Calculated properties

| Crystal | Symmetry | System | Theory | Remark | Result | experimental value |
|---|---|---|---|---|---|---|
| TaSbO$_5$ | P2/m, monoclinic | biaxial ε$_∥$ = +0.8%, (001) plane | DFT (PBE) | - | maximum first-shell bond length around oxygen 2.217 angstrom; strain component in the direction normal to (001) -0.694 % | - |
| NaLaVO$_4$ | I4mm, tetragonal | +5.4% shear, axes [001] and [100] | DFT-LDA | - | density of states within about 0.2 eV of the Fermi energy 0.503 states/eV per atom; electron spin polarization in an energy window around E$_F$ 83.40 %; maximum site-projected spin moment 0.646 μB | - |
| In$_2$GaAlSb$_4$ | P3m1, trigonal | biaxial ε$_∥$ = +1.2%, (0001) plane | PET-MAD-S 1.6 (machine-learned potential) | - | volume per atom 32.6 Å^3/atom | - |
| SnGe$_2$ | P6/mmm, hexagonal | - | MACE-MPA-0 (machine-learned potential) | - | G$_H$ 7.43 GPa; Hill Young's modulus E$_H$ 21.39 GPa; total energy with respect to the P3m1 structure 203.6 meV per atom | - |
| GaTe | - | 2D sheet, in-plane ε$_{xx}$ = ε$_{yy}$ = +2% | DFT (PBE) | - | electron affinity (EA) 3.82 eV | - |
| rock-salt TlCl | Fm-3m | - | r2SCAN meta-GGA | - | volume per atom 33.3 Å^3/atom | TlCl (Pm-3m): volume = 29.68 Å³/atom (diffraction) |
| Al$_5$P$_2$As$_3$ | I$\bar{4}$m2, tetragonal | -1% uniaxial deformation along [100] | HSE06 hybrid DFT | - | calculated lowest direct bandgap 2.240 eV | - |
| WMoSTe$_2$Se | Pmn2$_1$, orthorhombic | under biaxial strain of +3.6% in the (010) plane, other dimensions fixed | PBE+D3(BJ) | - | direction-averaged hole mass m$_h$ (harmonic mean) 0.906 mₑ; total energy per atom referenced to zero strain 31.76 meV per atom; average in-plane stress (tensile positive) 6.355 GPa | - |
| RuIrCu$_6$Al$_8$ | Cmmm, orthorhombic | +1% uniaxial deformation along [100] | MACE-MPA-0 (machine-learned potential) | - | total energy per atom referenced to zero strain 0.363 meV per atom; stress along the uniaxial loading direction (positive for tension) 0.863 GPa | - |
| TaAl$_2$ | P6$_2$22, hexagonal | - | DFT (PBEsol) | - | unit-cell edge length a 4.973 angstrom; c lattice constant 6.921 angstrom; density 7.893 g/cc; average nearest-neighbor distance ⟨d$_{NN}$⟩ 2.705 angstrom | - |
| NaGdTi2O6 | I-42m | - | SevenNet-0 (machine-learned potential) | - | wavenumber of the lowest-lying optical phonon at the Brillouin zone centre (negative if imaginary) -132.8 cm^-1 | - |
| PbTiO$_2$S | Pmm2, orthorhombic | at a pressure of 9 GPa | DFT (PBEsol) | - | unit-cell edge length a 3.826 angstrom; b-axis lattice constant 4.720 angstrom; c lattice constant 3.963 angstrom; density 7.404 g/cc; average nearest-neighbor distance ⟨d$_{NN}$⟩ 2.118 angstrom; minimum first-shell distance around Ti 1.789 angstrom | - |
| cubic BaF$_2$ | Fm$\bar{3}$m, cubic | - | DFT (PBEsol) | doubtful | calculated lowest direct bandgap 6.844 eV | smallest direct gap = 11.0 eV (fluorite, single crystal, Γ15-Γ1 interband transition, above exciton peak, reflection spectra) |
| TiWO$_5$ | Pm, monoclinic | at a pressure of 7.5 GPa | DFT (PBEsol) | - | calculated lowest direct bandgap 1.467 eV | - |
| Ga$_2$TeS | R$\bar{3}$m, rhombohedral | - | DFT-LDA | - | density of states within about 0.2 eV of the Fermi energy 0.458 states/eV per atom; ⟨v$_F$⟩ 8.034 10⁵ m/s | - |
| Pd$_2$Ni$_2$SiGe$_3$ | Pm, monoclinic | biaxial ε$_∥$ = +3%, (001) plane | r2SCAN meta-GGA | - | density of states within about 0.2 eV of the Fermi energy 0.259 states/eV per atom | - |
| Sc3Al2B3N8 | Pmm2 | - | rev-vdW-DF2 | - | density of states within about 0.4 eV of the Fermi energy 0.069 states/eV per atom | - |
| Sb$_2$S$_3$ | C2/m, monoclinic | - | PBE+D3(BJ) | - | calculated lowest direct bandgap 0.868 eV | Sb2S3 (Pnma): smallest direct gap = 1.72 eV (single crystal, optical absorption) |
| PbFCl | P63/mmc | +1% uniaxial strain along [0001], other dimensions held | DFT (PBE) | - | calculated band gap 3.56 eV | unstrained PbFCl (P4/nmm): optical gap = 4.59 eV (single crystal, transmission edge) |
| Ga$_3$AlN$_4$ | P3m1, trigonal | -0.75% uniaxial deformation along [0001] | DFT (PBE) | - | strain averaged over the two transverse directions 0.141 % | - |
| Mg$_3$Se$_2$Te | P3m1, trigonal | - | DFT (PBEsol) | - | calculated band gap 1.58 eV | - |
| AlB2Sb3 | Amm2 | - | MACE-MPA-0 (machine-learned potential) | doubtful: it includes the strain energy of another functional's geometry | ΔH$_f$ 0.67 eV atom⁻¹ | - |
| B2 CdAg | - | cell parameters taken from MgAg | DFT (PBEsol) | - | bulk modulus 111 GPa | - |
| CdZnSSe | R3m | -0.5% biaxial strain in the (0001) plane | Stillinger-Weber (force field) | - | total energy per atom referenced to zero strain 0.486 meV per atom; average in-plane stress (tensile positive) -0.671 GPa | - |
| Al2GeSiO7 | Cm | -2.25% biaxial strain in the (001) plane | DFT (PBEsol) | - | calculated band gap 3.69 eV | - |
| InAlP$_2$ | P$\bar{4}$m2, tetragonal | uniaxially strained by +1% along [001], zero transverse strain | PBE0@PBE | - | calculated lowest direct bandgap 3.130 eV | Al0.5In0.5P (alloy, F-43m): smallest direct gap = 2.61 eV (film, 6e+17 carriers per cm³, p-type cladding layer in laser structure, photoreflectance) |
| hexagonal-diamond Ge | P6$_3$/mmc, hexagonal | -1% uniaxial deformation along [11$\bar{2}$0] | DFT (PBEsol) | - | wavenumber of the lowest-lying optical phonon at the Brillouin zone centre (negative if imaginary) 47.53 cm^-1 | - |
| MgTiO3 | Imma | - | PBEsol+U | - | direction-averaged hole mass m$_h$ (harmonic mean) 1.007 mₑ | - |
| Mn3CoNi4 | Cmmm | +0.8% biaxial strain in the (001) plane | MEAM (force field) | doubtful: it relaxed to a cell whose proportions differ from the given one's by over 8% | total energy per atom referenced to zero strain 1.347 meV per atom; average in-plane stress (tensile positive) 2.327 GPa | - |
| Mg$_3$Zn$_5$O$_8$ | Pm, monoclinic | Pm configuration, 46% heteroatomic pairs | DFT (PBEsol) | - | volume per atom 11.9 Å^3/atom | - |
| CsKSe | F$\bar{4}$3m, cubic | - | GW (G0W0 from PBE) | - | calculated lowest direct bandgap 3.804 eV | - |
| Tl$_2$MgZnH$_6$ | Fm$\bar{3}$m, cubic | biaxial ε$_∥$ = +1.6%, (110) plane | DFT (PBEsol) | - | electron effective mass m* 0.25 mₑ | - |